First-principles data

DFT (r2SCAN) predicts that rhombohedral TiVMo2O6 (R3) (+2% uniaxial strain along [0001], other dimensions held) (remark: doubtful) has a calculated band gap of 0.0 eV.
DFT-PBEsol gives Cr2InC (R3m) a density of states within about 0.2 eV of the Fermi energy of 0.939 states/eV per atom, a Fermi-surface average of v_F of 2.359 10⁵ m/s, a Voigt–Reuss–Hill shear modulus of 106.0 GPa, a VRH-averaged elastic modulus E of 265.9 GPa, an elastic stiffness c11 of 333.7 GPa and an elastic stiffness c12 of 107.7 GPa.
DFT (r2SCAN) gives cubic CsKUBr6 (F-43m) (remark: doubtful) a density of states within about 0.2 eV of the Fermi energy of 0.935 states/eV per atom and a spin polarisation near the Fermi level of 100 %.
DD-RSH-CAM gives rhombohedral Cs2SrSe2O8 (R-3m) a calculated direct gap E_g,dir of 8.844 eV.
DD-PBE0 gives hexagonal Sb2Si3S9 (P63/m) (-2% biaxial strain in the (0001) plane) a calculated direct gap E_g,dir of 2.826 eV.
MS0 gives cubic Lu2Zr2S7 (Fd-3m) an effective mass of electrons of 0.36 m_0.
DFT-PBEsol predicts that cubic WGa12 (Im-3) (on the lattice of WAl12) has a density of states within about 0.4 eV of the Fermi energy of 0.317 states/eV per atom.
DFT (r2SCAN) gives hexagonal boron triiodide (P63/m) a calculated direct gap E_g,dir of 3.349 eV.
DFT-PBEsol gives tetragonal CoPt12Pd3 (P4/mmm) a density of states within about 0.4 eV of the Fermi energy of 1.427 states/eV per atom, a spin polarisation near the Fermi level of -11.89 % and a largest local magnetic moment (spin contribution) of 2.051 μ_B.
GFN1-xTB (tight binding) predicts that tetragonal SiSn (I-4) (-1.6% biaxial strain in the (001) plane) has an energy relative to the unstrained structure of 2.129 meV per atom and an average in-plane stress (tensile positive) of -0.578 GPa.
hybrid DFT (HSE06) predicts that cubic palladium silicide (Fm-3m) has a calculated band gap of 0.0 eV. Measurements on Pd2Si (P-62m) find a band gap of 0 eV (a metal, no gap).
DFT (LDA) predicts that FeAl (Pm-3m) (+1.6% biaxial strain in the (111) plane, other dimensions held) has a density of states within about 0.2 eV of the Fermi energy of 1.197 states/eV per atom, a Fermi-surface average of v_F of 3.002 10⁵ m/s, a spin polarisation near the Fermi level of -63.81 % and a largest local magnetic moment (spin contribution) of 0.661 μ_B. As measured, unstrained FeAl (Pm-3m) has an ordered moment of 0 μB (for Fe).
MACE-MPA-0 (machine-learned potential) predicts that Ta7Pt6 (R-3m) (-1% uniaxial strain along [11-20]) has a volume of 17 A^3/atom.
vdW-DF-cx gives rhombohedral KCdN3O6 (R3) a bulk elastic modulus of 34 GPa.
r2SCAN+rVV10 predicts that ludlockite PbFe4As10O22 (+1% biaxial strain in the (001) plane, other dimensions held) (remark: not the ground state; without LO-TO splitting) has a highest phonon wavenumber at q = 0 (without LO–TO splitting) of 803 cm^-1.
r2SCANh gives CsCl-type strontium oxide (at 20 GPa) a volume of 13 A^3/atom. In the lab, SrO (Fm-3m) at ambient pressure shows a volume of 17.18 Å³/atom (diffraction).